DFT results

crystal  space group  system  experimental value  theory  remark  calculated lowest direct bandgap [eV]
(0 1 0) SrMg₃SnN₄ surface  Cm, no. 8  d_slab = 3.4 Å  -  DFT-r2SCAN  -  0.756
ZrSe3  P21/m  -  -  rev-vdW-DF2  doubtful: the gap is so narrow that the bands may be crossed or inverted  0.446
W₂S₃Se  P2₁/m, no. 11  -  -  HSEsol  -  1.899
In4PAsSb2  P3m1  (11-20) surface, 4.4 Å film  -  DFT-HSE06  -  2.230
RbSbF₃Br  P1̄, no. 2  -  -  HISS  -  5.407
(1 0 0) BaSrZnP₂ surface  Cmc2₁, no. 36  d_slab = 6.4 Å  -  DFT-r2SCAN  -  1.444
BaTlSb  P63mc  (10-10) surface, 12.6 Å film  -  DFT-HSE06  -  0.756
(1 0 0) CaCu₂GeS₄ surface  I4̄2m, no. 121  d_slab = 8.7 Å  -  DFT-HSE06  -  2.231
(101̄0) β-TeO₃ surface  -  d_slab = 5.7 Å  -  HISS  -  3.349
GaBP₂  P3m1, no. 156  -  -  MS0  -  1.091
Cd₅STe₄  I4̄m2, no. 119  -  -  DFT-r2SCAN  -  1.064
(0 0 1) GeSiO₄ surface  P4̄2₁m, no. 113  d_slab = 5.6 Å  -  DFT-r2SCAN  -  3.900
Sb₆S₂Se₂Te₅  C2/m, no. 12  isolated sheet, 2 ML  -  HSE06+D3(BJ)  -  0.881
(1 0 0) stannite Cu₂HgSiTe₄ surface  I4̄2m, no. 121  d_slab = 15.2 Å  -  DFT-HSE06  -  0.606
In₂Ga₂P₃As  Cm, no. 8  -  -  DFT-HSE06  -  1.247
(0 1 0) InGaAl₃Sb₅ surface  Cm, no. 8  d_slab = 6.6 Å  -  DFT-PBEsol  doubtful: the gap is so narrow that the bands may be crossed or inverted  0.237
GeSi₂  I4₁/amd, no. 141  -  -  HSE12s  -  1.035
(1 0 0) K₂TlVSe₄ surface  I4̄2m, no. 121  d_slab = 7.8 Å  -  DFT-HSE06  -  2.405
marrite (AgPbAsS₃)  -  (0 0 1)-oriented surface, d_slab = 7.2 Å  -  DFT-HSE06  -  2.225
(1 0 0) orthorhombic BeSiN₂ surface  -  d_slab = 12.4 Å  -  DFT-HSE06  -  3.843
GaAl2N3  C2/m  (100) surface, 18.5 Å film  GaAl2N3 (alloy, P63mc): band gap = 4.87 eV (film, optical transmittance and reflectance)  DFT-HSE06  -  3.266
(1 0 1) CuAlSe₂ surface  P4₂/m, no. 84  d_slab = 4.2 Å  bulk CuAlSe2 (chalcopyrite, I-42d): band gap = 2.67 eV  GW (G0W0@PBEsol)  -  3.907
In₃P₂As  P6₃mc, no. 186  -  -  mBEEF  -  0.699
(112̄0) YGaN₂ surface  P3m1, no. 156  d_slab = 5.3 Å  -  DFT-HSE06  -  2.143